Calculated properties

When Y3In2N5 in Immm is calculated with DFT-PBEsol, the conduction-band effective mass is 0.14 m₀.
We ran DFT-PBEsol on AuAg₃ in Pmm2, orthorhombic and found that its calculated energy gap is 0.00 eV.
When Co₂Pt₂PdNi in P4mm, tetragonal is calculated with DFT-PBEsol, the cell length a is 2.659 Å, the cell parameter along the c axis is 10.88 Å, the ρ_calc is 14.54 g/cm3 and the average nearest-neighbour interatomic distance is 2.601 Å.
In the lab, TiO2 (anatase, I41/amd) shows an electron mass of 1 m_e (approximate). When titanium(IV) oxide (TiO₂) in P6₃/mmc, hexagonal is calculated with rSCAN, the conduction-band effective mass is 1.04 m₀.
When La₂GaTe in Cmcm, orthorhombic is calculated with DFT-PBEsol, the Debye temperature Θ_D from the average sound velocity is 221.3 K.
We ran HSE06+D3 on C₇H₅As in Pc, monoclinic and found that its ρ_calc is 1.615 g/cm3, its average nearest-neighbour interatomic distance is 1.172 Å, its cell length a is 4.089 Å, its lattice parameter b is 5.777 Å, its cell parameter along the c axis is 14.38 Å and its conventional unit cell angle β is 96.64 deg.
When Ni₆Ga₂Zn in C2/m, monoclinic is calculated with DFT-r2SCAN, the ρ_calc is 9.010 g/cm3, the average nearest-neighbour interatomic distance is 2.447 Å, the cell length a is 4.373 Å, the lattice parameter b is 12.61 Å, the cell parameter along the c axis is 4.214 Å and the conventional unit cell angle β is 117.9 deg.
We ran DFT-r2SCAN on Mg₄AgAl₃ in P4/mmm, tetragonal and found that its volume is 18.7 A^3/atom.
When LaSc₃As₄Se₄ in Pm, monoclinic (+0.75% biaxial strain parallel to (010)) is calculated with M06, the calculated minimum direct energy gap is 1.706 eV.
When Al (phase not stated) at ambient pressure is measured, the band gap is 0 eV (a metal, no gap). When aluminium (Al) in Im-3m, cubic (pressure: 2.5 GPa) is calculated with DFT-HSE06, the calculated energy gap is 0.00 eV.
We ran DFT-r2SCAN on MgRh₂S₄ in Fd-3m, cubic and found that its enthalpy of formation is -0.90 eV/atom.
We ran LMBJ on AgAlPbS₄ in C2, monoclinic and found that its calculated minimum direct energy gap is 0.565 eV.
We ran DFT-PBEsol on Ga₄Al₂As₃P₃ in P3m1, trigonal (remark: without LO-TO splitting) and found that its highest phonon wavenumber at q = 0 (without LO–TO splitting) is 446 1/cm.
When Nb₃MoAl₂B₂ in P3m1, trigonal is calculated with MS-B86bl, the volume is 14.9 A^3/atom.
When La₂NiCdO₆ in R-3, rhombohedral (with the lattice vectors of La₂NiZnO₆) is calculated with DFT-HSE06, the calculated minimum direct energy gap is 3.029 eV.
When Sr₂RuCuZn₆ in C2/m, monoclinic (+2% biaxial strain parallel to (001)) is calculated with DFT-r2SCAN, the volume is 20.8 A^3/atom.
We ran HSE12s on IrAu₃ in Pm-3m, cubic and found that its electronic density of states near the Fermi level (within about 0.2 eV) is 0.602 states/eV per atom.
As measured, Mo3Pt (Pm-3n) at ambient pressure has a volume of 15.50 Å³/atom (diffraction). We ran mBEEF on A15 Mo3Pt in Pm-3n (at 10 GPa) and found that its volume is 14.6 A^3/atom.
We ran SevenNet-l3i5 (machine-learned potential) on NbCo₆Ti₅ in Cmmm, orthorhombic (remark: without LO-TO splitting) and found that its highest phonon wavenumber at q = 0 (without LO–TO splitting) is 197 1/cm.
When MgB₂GeO₆ in R-3, rhombohedral (pressure: 8 GPa) is calculated with HSE06+BSE, the electron–hole binding energy of the lowest direct excitonic state is 0.863 eV, the lowest bright exciton energy is 6.324 eV, the strong-absorption onset (α = 10 μm⁻¹) is 6.203 eV, the optical reflectivity at a wavelength of 589 nm is 8.570 % and the real refractive index (589 nm) is 1.828.
We ran AM05 on LaScO₂Se in Cmcm, orthorhombic and found that its conduction-band effective mass is 0.54 m₀.
We ran DFT-PBEsol on Ti₆MoCu in Pmmm, orthorhombic (remark: doubtful: it relaxed to a cell whose proportions differ from the given one's by over 8%) and found that its electronic density of states near the Fermi level (within about 0.4 eV) is 1.310 states/eV per atom and its energy relative to the I4/mmm ordering is -0.705 meV atom⁻¹.
We ran DFT-r2SCAN on In3GaAs3P in P4/mmm (+2.4% biaxial strain in the (001) plane, other dimensions held) and found that its average nearest-neighbour interatomic distance is 2.724 Å, its shortest As nearest-neighbour distance is 2.641 Å and its distance from arsenic to the furthest atom in its first coordination sphere is 2.906 Å.
When Hf₃S₄Te₂ in C2/m, monoclinic is calculated with rVV10, the enthalpy of formation is -1.35 eV/atom.
We ran PBEsol+D3(BJ) on CuZnHgBSe₄ in I-4, tetragonal (remark: doubtful: it includes the strain energy of another functional's geometry) and found that its enthalpy of formation is -0.22 eV/atom.
We ran r²SCAN+D3(BJ) on In₃PAs₂ in P-3m1, trigonal (remark: doubtful) and found that its electronic density of states near the Fermi level (within about 0.2 eV) is 0.462 states/eV per atom.
We ran DFT-r2SCAN on Cd6SSe2Te3 in Pmm2 and found that its calculated energy gap is 0.92 eV.
We ran DFT-r2SCAN on MgLa2SiO6 in R-3 (-2.4% biaxial strain in the (0001) plane) and found that its calculated minimum direct energy gap is 4.305 eV.
When Sc₃Hf₃MnTeSe in P-6, hexagonal (NSP calculation) is calculated with DFT-r2SCAN, the electronic density of states near the Fermi level (within about 0.4 eV) is 0.926 states/eV per atom.
When Pb₅Se₅S in C2/m, monoclinic is calculated with DFT-r2SCAN, the electronic density of states near the Fermi level (within about 0.4 eV) is 0.536 states/eV per atom.
When AuAg₂Te₂ in C2/m, monoclinic is calculated with PET-OMat-S (machine-learned potential) (remark: without LO-TO splitting), the highest phonon wavenumber at q = 0 (without LO–TO splitting) is 147 1/cm.
We ran DFT-PBEsol on ordered Cs₂Zn₀.₅Cd₀.₅SbH in Pm, monoclinic and found that its calculated minimum direct energy gap is 1.295 eV.